Computed values

formula, space group, theory, atomic volume [Å³/atom], observed
orthorhombic BiTaO4, Cmmm, PET-MAD-S 1.6 (machine-learned potential), 14.1, BiTaO4 (Pnna): volume = 13.72 Å³/atom (diffraction)